Simulation summary

FeNbSe2 (P21/c), freestanding sheet, layer count 2
functional: DFT-r2SCAN
density of states within about 0.2 eV of the Fermi energy: 0.268 states/eV per atom
near-EF spin polarization: 1.45 %
largest local magnetic moment (spin contribution): 2.576 μ_B

Sc5HfN4 (C2/m), (100) surface, 20.2 Å film
functional: SG4
density of states within about 0.2 eV of the Fermi energy: 0.451 states/eV per atom

RhPdZnGa (P4mm)
functional: r2SCAN+rVV10
density of states within about 0.2 eV of the Fermi energy: 0.304 states/eV per atom
average Fermi velocity: 6.219 10⁵ m/s

AlGa2Hf2 (Fdd2)
functional: DFT-PBEsol
density of states within about 0.2 eV of the Fermi energy: 0.512 states/eV per atom
Voigt–Reuss–Hill shear modulus: 76.90 GPa
polycrystalline Young's modulus (Hill): 192.4 GPa
isotropic Poisson ratio (VRH): 0.251
longitudinal wave velocity of the polycrystalline aggregate: 4.786 km s⁻¹
transverse elastic wave velocity in the polycrystal: 2.759 km s⁻¹

MoNbS2Se2 (Cm), freestanding sheet, layer count 2
functional: rev-vdW-DF2
density of states within about 0.2 eV of the Fermi energy: 0.574 states/eV per atom

(10-10)-oriented NbNiP2 surface (P63/mmc), slab thickness = 11.6 Å
functional: r2SCAN+rVV10
density of states within about 0.2 eV of the Fermi energy: 0.511 states/eV per atom

(11-20)-oriented AgAuSr surface (P-6m2), slab thickness = 9.4 Å
functional: DFT (LDA)
density of states within about 0.2 eV of the Fermi energy: 0.354 states/eV per atom

SrCaAg3 (Cmcm), (001) surface, 9.3 Å film
functional: DFT-r2SCAN
density of states within about 0.2 eV of the Fermi energy: 0.479 states/eV per atom

(110)-oriented FeMn2As surface (F-43m), slab thickness = 8.0 Å
functional: DFT-r2SCAN
density of states within about 0.2 eV of the Fermi energy: 0.850 states/eV per atom
near-EF spin polarization: -21.30 %
largest local magnetic moment (spin contribution): 3.518 μ_B

(010)-oriented hafnium diantimonide surface (Pnnm), slab thickness = 3.7 Å
functional: DFT-r2SCAN
remark: doubtful
density of states within about 0.2 eV of the Fermi energy: 0.808 states/eV per atom

IrCu3Al6 (P3m1)
functional: DFT-r2SCAN
density of states within about 0.2 eV of the Fermi energy: 0.162 states/eV per atom

InPd2U2 (P4/mbm)
functional: PBEsol+SOC
density of states within about 0.2 eV of the Fermi energy: 2.403 states/eV per atom
largest local magnetic moment (spin contribution): 1.601 μ_B
maximum absolute m_orb over all atomic sites: 2.160 μ_B
measured: ordered moment 1.6 μB (for U, 10 K, neutron diffraction)

GaAu4Hf (Cmmm)
functional: r2SCAN+SOC
density of states within about 0.2 eV of the Fermi energy: 0.229 states/eV per atom

(100)-oriented Al5Pd2Zr surface (I4/mmm), slab thickness = 8.2 Å
functional: BEEF-vdW
density of states within about 0.2 eV of the Fermi energy: 0.441 states/eV per atom

(10-10)-oriented In3IrCa3Ge2 surface (P-62m), slab thickness = 12.6 Å
functional: DFT-r2SCAN
density of states within about 0.2 eV of the Fermi energy: 0.571 states/eV per atom

Ni4Pd, thin (110)-oriented layer, thickness ≈ 8 Å, indexed as {210} in the underlying cubic cell, Pt substituted for the outermost Ni
functional: MS-B86bl
density of states within about 0.2 eV of the Fermi energy: 1.032 states/eV per atom
near-EF spin polarization: -63.36 %
largest local magnetic moment (spin contribution): 1.003 μ_B

MgPdGa, (10-10) film, about 8 Å thick (on the ordered crystal's own axes), with Al for the outermost Ga
functional: DFT-PBEsol
density of states within about 0.2 eV of the Fermi energy: 0.436 states/eV per atom

(100)-oriented Ga2Ti2Y surface (I4/mmm), slab thickness = 6.0 Å
functional: DFT-PBEsol
density of states within about 0.2 eV of the Fermi energy: 1.310 states/eV per atom
near-EF spin polarization: 11.55 %
largest local magnetic moment (spin contribution): 0.963 μ_B

TaRb2F2Br4 (C2/m)
functional: DFT-r2SCAN
density of states within about 0.2 eV of the Fermi energy: 0.487 states/eV per atom

Sn2NiPd (P-3m1)
functional: BEEF-vdW
density of states within about 0.2 eV of the Fermi energy: 0.515 states/eV per atom
average Fermi velocity: 7.257 10⁵ m/s

(11-20)-oriented NiPt3 surface (R-3m), slab thickness = 6.8 Å
functional: DFT-r2SCAN
remark: doubtful
density of states within about 0.2 eV of the Fermi energy: 0.941 states/eV per atom

(001)-oriented RhLaGe2 surface (Cmcm), slab thickness = 8.7 Å
functional: DFT-PBEsol
density of states within about 0.2 eV of the Fermi energy: 0.659 states/eV per atom

(100)-oriented NbRbCs2OF5 surface (I4mm), slab thickness = 13.3 Å
functional: DFT-PBEsol
remark: doubtful: the average over energy may be far from the value at the Fermi level itself, and can even change the other way
density of states within about 0.2 eV of the Fermi energy: 0.614 states/eV per atom

AgGeSeS2 (C2/m)
functional: rVV10
density of states within about 0.2 eV of the Fermi energy: 0.567 states/eV per atom
Voigt–Reuss–Hill shear modulus: 11.82 GPa
polycrystalline Young's modulus (Hill): 31.33 GPa
isotropic Poisson ratio (VRH): 0.325

(100)-oriented Zn2BaSb2 surface (P4/nmm), slab thickness = 5.0 Å
functional: DFT-r2SCAN
remark: doubtful
density of states within about 0.2 eV of the Fermi energy: 0.355 states/eV per atom

(100)-oriented Pd2BaSb2 surface (P4/nmm), slab thickness = 4.7 Å
functional: HSE12s
density of states within about 0.2 eV of the Fermi energy: 0.369 states/eV per atom

(001)-oriented Ni6Pt2Fe surface (C2/m), slab thickness = 14.4 Å
functional: DFT-HSE06
remark: doubtful: the cells may be in different spin or electronic states, so their differences needn't come from the stated change
density of states within about 0.2 eV of the Fermi energy: 0.215 states/eV per atom
near-EF spin polarization: 11.77 %
largest local magnetic moment (spin contribution): 3.418 μ_B

(010)-oriented CuLa6Se5 surface (C2/m), slab thickness = 6.4 Å
functional: DFT-PBEsol
density of states within about 0.2 eV of the Fermi energy: 1.077 states/eV per atom

(11-20)-oriented Ni2Co3Ir surface (P3m1), slab thickness = 6.4 Å
functional: DFT (LDA)
density of states within about 0.2 eV of the Fermi energy: 1.548 states/eV per atom
near-EF spin polarization: -50.97 %
largest local magnetic moment (spin contribution): 1.868 μ_B

RhMo4V5 (P4/mmm)
functional: DFT-PBEsol
density of states within about 0.2 eV of the Fermi energy: 0.780 states/eV per atom

(010)-oriented PtLaMg2 surface (Cmcm), slab thickness = 10.3 Å
functional: mBEEF
density of states within about 0.2 eV of the Fermi energy: 0.626 states/eV per atom

(110)-oriented AlIn3Pd4 surface (P4/mmm), slab thickness = 11.1 Å
functional: r2SCAN+SOC
density of states within about 0.2 eV of the Fermi energy: 0.364 states/eV per atom